Calculated properties

monoclinic WAl₄ in #8; HSEsol; energy of formation -0.19 eV per atom
orthorhombic Ag₂SO₄; B3LYP; energy of formation -0.96 eV per atom [experiment: formation enthalpy -170.5 kcal/mol (II, 298 K)]
orthorhombic Sr₄V₂O₄(Se₂O₅)(SeO₃)₄ in #43; RPBE (remark: it relaxed far from the starting structure); energy of formation -1.65 eV per atom
CaCl2-type CaBr2 in Pnnm; SCAN; energy of formation -2.27 eV per atom [experiment: formation enthalpy -682.8 kJ/mol]
orthorhombic CsCuZrS₃ in #63; revPBE; energy of formation -1.23 eV per atom
Ba3Tb2P4S16 in Pbcn; DFT (LDA); energy of formation -1.25 eV per atom
orthorhombic Co₂Si in #62; optB88-vdW; energy of formation -0.37 eV per atom [experiment: formation enthalpy -117.2 kJ/mol (298 K)]
tetragonal HfAg in #129; DFT-HSE06; energy of formation -0.10 eV per atom
rock-salt AgCl in #225; PET-MAD (a learned potential that was trained on r2SCAN), at its own relaxed structure and not DFT's; energy of formation -0.64 eV per atom [experiment: formation enthalpy -127 kJ/mol (298.15 K)]
hemimorphite (Zn₄Si₂O₇(OH)₂·H₂O); vdW-DF-cx; energy of formation -1.75 eV per atom [experiment: formation enthalpy -3865 kJ/mol for Zn4Si2H4O10 (298.15 K, melt solution calorimetry)]
orthorhombic ErBiW₂O₉ in #62; vdW-DF2; energy of formation -2.66 eV per atom
L12 Mn₃Ir; rVV10; energy of formation -0.19 eV per atom